Computed values

compound	symmetry	expt.	functional	shear modulus of elasticity [GPa]	Young modulus [GPa]
AlB2-type MgB<sub>2</sub>	P6/mmm	shear modulus = 115.6 GPa (polycrystal, 295 K, resonant ultrasound spectroscopy), Young's modulus = 273.5 GPa (ceramic, resonant ultrasound spectroscopy)	r2SCAN	128	300
cubic Zr<sub>12</sub>Sn<sub>3</sub>MoO<sub>32</sub>	I-43m	-	r2SCAN	49	138